GGA-PBE predicts that the (10-10) face of TiSiC2 in P63mc (13.8 Å thin film) has a calculated direct band gap of 0.321 eV.
GGA-PBE gives ordered GaP0.25As0.75 in Cm a calculated direct band gap of 0.456 eV. Experimentally, GaP0.25As0.75 (alloy, F-43m) has a band gap of 1.72 eV (film, photoluminescence).
revTPSS gives the (100) face of GeSe2 (germanium diselenide) in Fdd2 (6.9 Å thin film) a calculated direct band gap of 1.327 eV. As measured, bulk GeSe2 (P21/c) has a band gap of 2.5 eV (crystalline).
LDA gives the (0001) surface of corundum-type In2O3 in R-3c (12.1 Å film) a calculated direct band gap of 1.335 eV. Measurements on bulk In2O3 (bixbyite, Ia-3) find a band gap of 2.9 eV.
HSE gives a freestanding sheet of Sc2Ge2S5 in P-3m1 (2-layer) a calculated direct band gap of 1.420 eV.
RPBE predicts that zinc-blende SiGe in F-43m has a calculated direct band gap of 1.400 eV.
HSE06@PBE gives a sheet of AlCl3 in C2/m (4 layers) a calculated direct band gap of 6.805 eV.
vdW-DF-cx predicts that a freestanding sheet of HfSSe in P63mc (2-layer) has a calculated direct band gap of 1.025 eV.
HSE gives a freestanding sheet of rhombohedral antimony selenide (2-layer) (remark: doubtful: the step to a band edge, which was taken from another method's bands, may not hold here) a calculated direct band gap of 0.577 eV. As measured, bulk Sb2Se3 (phase not stated) has a smallest direct gap of 1.17 eV (polycrystal, stoichiometric).
r²SCAN gives beta-Ga2O3 in C2/m a calculated direct band gap of 2.955 eV. Experiment gives Ga2O3 (C2/m) a smallest direct gap of 4.9 eV (β, ARPES).
GGA-PBEsol gives the (100) face of ordered Ga0.5Al0.5Sb in P-4m2 (10.9 Å thin film) a calculated direct band gap of 0.820 eV.
HSE06@PBE predicts that the (10-10) face of wurtzite aluminum phosphide in P63mc (16.6 Å thin film) has a calculated direct band gap of 2.697 eV. Experimentally, bulk AlP (zincblende, F-43m) has a smallest direct gap of 3.62 eV (298 K).